Computed values

According to PBEsol, InGa2AlSb4 (R3m) (+1.5% biaxial strain in the (0001) plane) has a volume of 31 Å³ per atom.

According to MACE-MPA-0 (machine-learned potential), Ga2AlAs3 (Cm) (-1.5% uniaxial strain along [100]) has a volume of 23 Å³ per atom.

According to TPSS, AuInSeTe (P3m1, trigonal) has a volume of 31 Å³ per atom.

At the PBEsol level, Nb2CGe MAX phase (P63/mmc) shows a volume of 14 Å³ per atom.

At the r2SCAN level, Mg6SeTe5 (Cmmm) shows a volume of 25 Å³ per atom.

At the r2SCAN level, gamma-CuBr (F-43m, cubic) (biaxial ε∥ = +3%, (001) plane) shows a volume of 23 Å³ per atom. As measured, unstrained CuBr (F-43m) has a volume of 23.09 Å³/atom (diffraction).

At the PBE level, WTiC (Pna2_1, orthorhombic) (biaxial ε∥ = +1.5%, (001) plane) shows a volume of 13 Å³ per atom.

At the LDA level, ferrite (Fe) shows a volume of 11 Å³ per atom. In the lab, it shows a volume of 11.76 Å³/atom (298 K, diffraction).